Simulation summary

* tetragonal ZrWS8 (space group P422, #89): PBE mean atomic volume 19.3 Å3/atom
* orthorhombic W3Mo2 (space group Fmmm, #69), -1% biaxial strain in the (001) plane: EAM (force field) mean atomic volume 15.6 Å3/atom
* tetragonal MnPt6Ni5 (space group P4/mmm, #123), +2% biaxial strain in the (001) plane, other dimensions held: PBE electronic DOS in a window of about ±0.4 eV centered on the Fermi energy 1.375 states/eV per atom, spin polarisation near the Fermi level -41.01 %, largest atomic spin magnetic moment 3.781 μ_B, mean in-plane normal stress in the tension-positive convention 7.972 GPa
* orthorhombic Ba2SrTi3O9 (space group Pmm2, #25): HSE06 calculated Eg 3.32 eV
* rhombohedral Mg4SiGe (space group R-3m, #166), +1.6% biaxial strain in the (0001) plane: PET-MAD-S 1.6 (machine-learned potential) mean atomic volume 21.8 Å3/atom
* Sc3InN4 (space group Pm-3m), -1.6% biaxial strain in the (001) plane: CHGNet 0.3.0+D3(BJ) (machine-learned potential) mean atomic volume 11.2 Å3/atom
* orthorhombic Pd5CuSn2 (space group Pmm2, #25): r2SCAN electronic DOS in a window of about ±0.2 eV centered on the Fermi energy 0.353 states/eV per atom
* orthorhombic MnFeNi2 (space group Imm2, #44), +0.5% biaxial strain in the (100) plane: PBEsol longest Mn–X distance (X = first-shell neighbor) 2.510 Å, strain component in the direction normal to (100) -0.480 %
* tetragonal AuAlO2 (space group P4/mmm, #123): LDA ΔHf -1.29 eV atom⁻¹
* cubic perovskite PbTiO3: PBEsol mean atomic volume 12.0 Å3/atom [experiment: PbTiO3 (P4mm): volume 12.67 Å³/atom (158 K, diffraction)]
* hexagonal FeMnGe (space group P63/mmc, #194): PBEsol density ρ 8.348 g/cc, ⟨dNN⟩ 2.413 Å, length of lattice vector a 4.124 Å, lattice parameter c 4.955 Å, mean Mn-site bond distance (CN = 11) 2.564 Å [experiment: a = 4.1 Å (NiAs type)]
* monoclinic AlAg (space group C2/m, #12), -1% biaxial strain in the (100) plane: PBE+D4 electronic DOS in a window of about ±0.2 eV centered on the Fermi energy 0.357 states/eV per atom, mean magnitude of the group velocity on the Fermi surface 9.290 10⁵ m/s, E(ε) − E(0) 1.094 meV per atom, mean in-plane normal stress in the tension-positive convention -1.039 GPa
* rhombohedral SiSn (space group R3m, #160): PBEsol harmonic average of the effective mass of holes over crystal directions 0.095 m0
* TiO2 (space group P3221), -2.4% biaxial strain in the (11-20) plane: HSE06 calculated Eg 5.24 eV [experiment: unstrained TiO2 (anatase, I41/amd): band gap 3.3 eV]
* cubic CaB6 (space group Pm-3m, #221): PET-MAD-S 1.6 (machine-learned potential) mean atomic volume 10.1 Å3/atom [experiment: volume 10.21 Å³/atom (diffraction)]
* tetragonal TlGaSeTe (space group P4mm, #99): optB88-vdW (remark: doubtful: it includes the strain energy of another functional's geometry) ΔHf -0.10 eV atom⁻¹
* orthorhombic LiAlTi2O6 (space group Pmm2, #25): PBEsol (remark: doubtful: the cells may differ in a second way, such as a distortion that only some of them made, so their differences needn't come from the stated change) harmonic average of the effective mass of holes over crystal directions 3.575 m0
* tetragonal MnBi2F12 (space group I-42d, #122): r2SCAN largest atomic spin magnetic moment 4.550 μ_B
* Bi3Te2O (space group P-3m1): r2SCAN+D3(BJ)-ATM mean atomic volume 28.2 Å3/atom
* rhombohedral InGaO3 (space group R3c, #161), +1.6% biaxial strain in the (0001) plane, other dimensions held: PBEsol lowest Γ-point phonon frequency excluding acoustic modes (imaginary reported as negative) 127.0 cm⁻¹
* antifluorite Mg2Sn, on the lattice of Mg2Pb: vdW-DF-cx longitudinal sound velocity vl (polycrystalline) 4.763 km/s, vt (polycrystal) 2.886 km/s, Debye temperature from elastic wave velocities 315.7 K [experiment: unstrained Mg2Sn (Fm-3m): Debye temperature 240 K]
* monoclinic Sn4Ge3 (space group C2/m, #12), at 4 GPa: PBE longest Ge–X distance (X = first-shell neighbor) 3.484 Å, volumetric strain -7.348 %
* tetragonal ZnCl2 (space group I-42d, #122): LDA mean atomic volume 22.0 Å3/atom [experiment: ZnCl2 (P21/c): volume 25.33 Å³/atom (diffraction)]
* RbBr (space group Pm-3m), on the lattice of CsBr: HSE06@PBE calculated lowest direct band-gap energy E_dir 4.886 eV [experiment: unstrained RbBr (Fm-3m): band gap 7.7 eV (single crystal)]